When ZrTa3Ga2 (Fmm2) is calculated with DFT-PBEsol, the average volume per atom is 17.3 Å³ per atom.
When Tl2CdZnF6 (Fm-3m) is calculated with DFT-r2SCAN, the average volume per atom is 15.5 Å³ per atom.
We ran DFT-PBEsol on NbO$_4$V (P2$_1$/m, monoclinic) and found that its average volume per atom is 17.6 Å³ per atom.
When CaCu2O3 (Pmmn) (+3% uniaxial strain along [100]) is calculated with HISS, the average volume per atom is 12.3 Å³ per atom.
We ran r2SCAN+D3(BJ) on C$_{16}$H$_{24}$Br$_4$CuN$_2$ (C2, monoclinic) and found that its average volume per atom is 11.1 Å³ per atom.
We ran PET-OMAD-S (machine-learned potential) on GePd$_5$Sn (P4/mmm, tetragonal) and found that its average volume per atom is 15.8 Å³ per atom.
When lithium tetraselenophosphate (Pmn2$_1$, orthorhombic) (-1.6% (010) biaxial strain) is calculated with DFT-r2SCAN, the average volume per atom is 22.8 Å³ per atom.
We ran rev-vdW-DF2 on Hf2NbS5Te (Cm) (-1.5% uniaxial strain along [100]) and found that its average volume per atom is 22.2 Å³ per atom.
When GeLa$_3$N$_2$ (I4/mmm, tetragonal) is calculated with DFT-r2SCAN, the average volume per atom is 24.0 Å³ per atom.
When BaO$_6$PbSn$_2$ (Amm2, orthorhombic) is calculated with DFT-PBEsol, the average volume per atom is 13.9 Å³ per atom.
We ran PET-OMAD-S+D3(BJ) (machine-learned potential) on HfK$_2$Li$_2$S$_4$ (C2/m, monoclinic) and found that its average volume per atom is 19.6 Å³ per atom.
We ran r2SCAN-L on CdCu$_4$Hf (F$\bar{4}$3m, cubic) and found that its average volume per atom is 14.4 Å³ per atom.
When Bi$_2$Cl$_8$Hg$_3$S$_2$ (C2/m, monoclinic) (+1.6% (100) biaxial strain) is calculated with r2SCAN+D3(BJ), the average volume per atom is 27.1 Å³ per atom. When unstrained Bi2Cl8Hg3S2 (C2/m) is measured, the volume is 26.40 Å³/atom (293 K, diffraction).
When Cl$_6$KV (F$\bar{4}$3m, cubic) (-2% axial strain in the [111] direction) is calculated with DFT-r2SCAN, the average volume per atom is 28.0 Å³ per atom.
When SeTe$_5$Y$_4$ (C2/m, monoclinic) (-1.2% (010) biaxial strain) is calculated with DFT-r2SCAN, the average volume per atom is 33.5 Å³ per atom.
When krypton (P6$_3$/mmc, hexagonal) is calculated with rVV10, the average volume per atom is 42.3 Å³ per atom.